Q: What does DFT (LDA) give for a neutral N interstitial in PtPdGeSi (Pmn21) (32-atom cell)?
A: The electronic density of states near the Fermi level (within about 0.4 eV) is 0.257 states/eV per atom.

Task: estimate the DFT (PBE) result for a (111)-oriented surface of Ni3Si (nickel silicide) (Pm-3m, no. 221) (4.0 Å film).
Answer: surface energy per unit area 1.8 J m-2

Q: What does DFT (PBE) give for an Al_{Ni} center (site 2 of 2) in RuCoNi2Si8 (ruthenium cobalt nickel silicide) (P2/m, no. 10) (1 in 4)?
A: The substitutional energy is 2.4 eV.

Task: estimate the DFT (r2SCAN) result for Ag2Mg4Ga2Se7S (Pm, no. 6).
Answer: E_form -1.0 eV atom⁻¹

Task: estimate the PBE+D3(BJ) result for a (11-20)-oriented surface of In4GaSb5 (indium gallium antimonide) (R3m, no. 160) (7.0 Å film).
Answer: ionization potential 4.6 eV

Q: What does DFT (LDA) give for a (100)-oriented surface of HfZrO4 (hafnium zirconium oxide) (Pmmn, no. 59) (3.5 Å film)?
A: The CBM depth below vacuum is 2.8 eV.

Task: estimate the DFT (r2SCAN) result for a Mg_{Ag} center in Li2AgSn intermetallic (F-43m, no. 216) (1 in 8).
Answer: substitutional energy -0.1 eV

Q: What does revPBE give for Nb2V2CN3(010) surface (Cm, no. 8) (6.1 Å film) (remark: doubtful: it includes the strain energy of another functional's geometry)?
A: The surface energy per unit area is 2.2 J m-2.

Q: What does r2SCAN+D3(BJ) give for Sn3ZnO4 (Pmm2) (remark: doubtful: it includes the strain energy of another functional's geometry)?
A: The E_form is -1.4 eV atom⁻¹.

Q: What does PBE+D3 give for Ga2PAs (Cm, no. 8) (under -0.75% of biaxial strain in the (11-20) plane ({110} on the underlying cubic axes))?
A: The computed max. energy gap near EF is 1.036 eV and the computed ε(lowest unoccupied) − ε(highest occupied) is 1.036 eV.
Measurements on unstrained Ga2PAs (alloy, F-43m) find a band gap of 2.0 eV (300 K).

Task: estimate the PBE0 result for Sc2Ge2Se2S3 (P3m1, no. 156) (remark: doubtful: it includes the strain energy of another functional's geometry).
Answer: mixing energy relative to Sc2Ge2Se5 and Sc2Ge2S5 in the P-3m1 structure 15.37 meV/atom

Task: estimate the RPBE result for a (110) film of ScAlN2 (about 8 Å thick ({100} on the underlying cubic axes)).
Answer: CBM depth below vacuum 2.0 eV

Task: estimate the PET-OMat-S (machine-learned potential) result for a (100)-oriented surface of ZrVNi4 intermetallic (C2/m, no. 12) (3.9 Å film).
Answer: surface energy per unit area 2.2 J m-2

Task: estimate the DFT (PBEsol) result for Ga3AlSb4 (gallium aluminum antimonide) (R3m, no. 160).
Answer: cell parameter a 4.335 Å and lattice constant c 42.39 Å

Q: What does DFT (PBEsol) give for a (001)-oriented surface of MnAu2 intermetallic (I4/mmm, no. 139) (4.3 Å film)?
A: The mean distance to the closest neighbouring atom is 2.761 Å, the distance between the top and bottom atomic planes of the slab is 2.857 Å and the shortest interatomic distance d_min is 2.761 Å.

Q: What does DFT (LDA) give for MgGeTi2O6 (R3, no. 146) (remark: doubtful: it includes the strain energy of another functional's geometry)?
A: The mixing energy relative to MgTiO3 and GeTiO3 in the R-3 structure is 63.31 meV/atom.

Task: estimate the DFT (PBEsol) result for Ag12Sn3Sb (silver tin antimonide) (Pmm2, no. 25).
Answer: electronic density of states near the Fermi level (within about 0.4 eV) 0.261 states/eV per atom

Q: What does DFT (PBE) give for a neutral C_{i} center in TaWMoN3 (tantalum tungsten molybdenum nitride) (P3m1, no. 156) (24-atom cell)?
A: The electronic density of states near the Fermi level (within about 0.4 eV) is 0.352 states/eV per atom.

Task: estimate the PET-OMat-S+D3(BJ) (machine-learned potential) result for a neutral Va_{Cs} center in Cs2ScAgCl6 (cesium scandium silver chloride) (Fm-3m, no. 225) (30-atom cell, from the pure elements).
Answer: E_form 5.0 eV

Task: estimate the DFT (PBE) result for the (11-20) surface of HgZnSe2 (R3m) (4.2 Å film).
Answer: surface energy per unit area 0.1 J m-2

Q: What does HSEsol give for ScGaAl2O6 (scandium gallium aluminum oxide) (Cm, no. 8)?
A: The computed band gap is 5.5 eV.

Q: What does DFT (PBEsol) give for AlGa2B3N6(010) surface (Cm, no. 8) (8.6 Å film) (remark: doubtful: the cells may differ in a second way, such as a distortion that only some of them made, so their differences needn't come from the stated change)?
A: The surface energy per unit area is 0.3 J m-2.

Task: estimate the DFT (PBE) result for rhombohedral BiFeO3.
Answer: highest spin moment of any atom 3.483 μ_B
Measurements on it find an ordered moment of 3.9 μB (for Fe, give or take 0.2, including the spin that spreads onto neighbouring oxygen, at 5 K, by inelastic neutron scattering, on a single crystal).

Q: What does DFT (PBEsol) give for the (001) surface of Ta2TiC3 (Immm) (14.1 Å film) (remark: doubtful: it includes the strain energy of another functional's geometry)?
A: The surface energy per unit area is 4.1 J m-2.

Q: What does DFT (r2SCAN) give for a Pb_{Sn} center (site 3 of 4) in Au3Cu5Sn8 intermetallic (P2/m, no. 10) (1 in 16)?
A: The electronic density of states near the Fermi level (within about 0.4 eV) is 0.333 states/eV per atom.

Q: What does DFT (PBEsol) give for the (11-20) surface of Ge5SSe2Te2 (R3m) (6.0 Å film)?
A: The CBM depth below vacuum is 4.3 eV.

Task: estimate the DFT (PBE) result for rock-salt SnSe (Fm-3m, no. 225).
Answer: E_form -0.4 eV atom⁻¹
Measurements on SnSe (Pnma) find a formation enthalpy of -88.7 kJ/mol.

Task: estimate the DFT (PBE) result for GeSi3C3Sn (P3m1, no. 156).
Answer: bulk elastic modulus 130 GPa

Q: What does vdW-DF-C09 give for In2SbBi (P4mm, no. 99)?
A: The electronic density of states near the Fermi level (within about 0.4 eV) is 0.299 states/eV per atom.

Task: estimate the TPSS result for an ultrathin sheet of GaTe (gallium telluride).
Answer: CBM depth below vacuum 3.5 eV

Q: What does DFT (PBEsol) give for W7Mo intermetallic (C2/m, no. 12)?
A: The electronic density of states near the Fermi level (within about 0.4 eV) is 0.501 states/eV per atom.

Task: estimate the HSE06@PBE result for a (100)-oriented surface of CaCdF4 (calcium cadmium fluoride) (C2/m, no. 12) (18.7 Å film).
Answer: ionization potential 9.7 eV